Computed values

BiLa3O3 (space group #12), S_O defect (site 3 of 3), 16.7% S
functional: evGW0@PBEsol
calculated largest gap near EF: 0.903 eV
calculated E_LUMO − E_HOMO: 0.903 eV

cubic Zn3N2, As_N defect (site 2 of 2), 1 in 16
functional: HSE06 hybrid DFT
calculated largest gap near EF: 0.637 eV
calculated E_LUMO − E_HOMO: 0.637 eV
experiment: Zn3N2 (cubic anti-bixbyite, Ia-3): optical gap 1.31 eV (film, optical transmittance and reflectance)

Zr5Te4 (space group #87), Hf_Zr defect (7-fold site), 1 in 15
functional: HSE06 hybrid DFT
mean density of states in a window of roughly ±0.4 eV centred on EF: 0.526 states/eV per atom

K2TlFeO4 (space group I-4)
functional: PBEsol+SOC
remark: not the ground state
magnetization M: 0.62 μ_B/atom

MoTiSe3Te (space group #156), S_Se defect (site 2 of 3), 1 in 12
functional: r2SCAN+rVV10
substitution energy: -0.34 eV

NbTa2VC4 (space group #160), v_V^{×} defect, 32-atom cell, from the pure elements
functional: PET-OMat-S (machine-learned potential)
defect formation enthalpy ΔHf: 4.04 eV

ordered MoSe0.75Te1.25 (space group #6), S_Se defect (site 1 of 3), 1 in 6
functional: SCAN
remark: doubtful: it includes the strain energy of another functional's geometry
substitution energy: -0.28 eV

Sr2Ag3In4Sn (space group P-4m2)
functional: HSE06 hybrid DFT
mean density of states in a window of roughly ±0.4 eV centred on EF: 0.347 states/eV per atom

ordered PbSe0.5Te0.5 (space group #6), Br_Te defect (site 2 of 3), 1 in 6
functional: HSE06 hybrid DFT
remark: doubtful: it includes the strain energy of another functional's geometry
substitution energy: -0.12 eV

PtZrS2Se2 (space group #164), Bi_Se defect, 1 in 8
functional: rVV10
substitution energy: 0.87 eV

K2SrThSe4 (space group P2/m), neutral Se vacancy (next to 3 K, 1 Sr and 2 Th), 32-atom cell, from the pure elements
functional: GGA-PBEsol
defect formation enthalpy ΔHf: 4.61 eV

MoTi2Zr2C4 (space group #8)
functional: MACE-MPA-0 (machine-learned potential)
compression modulus: 200 GPa